{"formula": "HfTi7Si8", "sg": "Pm", "case": "-1.6% uniaxial strain along [100]", "xc": "PET-MAD-S 1.6 (machine-learned potential)", "atomic volume [Å^3/atom]": 15.0}
{"formula": "hexagonal K6SbBi", "sg": "P-6m2", "xc": "DFT-LDA", "remark": "doubtful: it includes the strain energy of another functional's geometry", "ΔEf [eV/atom]": -0.48}
{"formula": "rhombohedral CdZnO2", "sg": "R-3m", "case": "lattice parameters set to MgZnO2 values", "xc": "r²SCAN", "⟨dNN⟩ [Å]": 2.096, "average nearest-neighbor distance at the 6-coordinate Cd site [Å]": 2.202}
{"formula": "KCsClI", "sg": "P4/mmm", "xc": "GGA-PBE", "electron band mass [m_e]": 0.41}
{"formula": "rhombohedral ScZnAlO4", "sg": "R3m", "case": "(0001)-plane biaxial strain: -3%", "xc": "HSE06+D3(BJ)-ATM", "calculated minimum direct band gap [eV]": 5.089}
{"formula": "cubic SnS", "sg": "F-43m", "xc": "DFT-LDA", "atomic volume [Å^3/atom]": 31.8, "experimental value": "SnS (Pnma): volume 24.19 Å³/atom (diffraction)"}
{"formula": "monoclinic Pb4NF4Cl", "sg": "Cm", "xc": "HSE06@PBE", "calculated E_gap [eV]": 2.72}
{"formula": "tetragonal MoAl2", "sg": "P4/mmm", "case": "(001)-plane biaxial strain: +1.5%", "xc": "EAM (force field)", "remark": "without LO-TO splitting", "ω_max(Γ) [1/cm]": 246}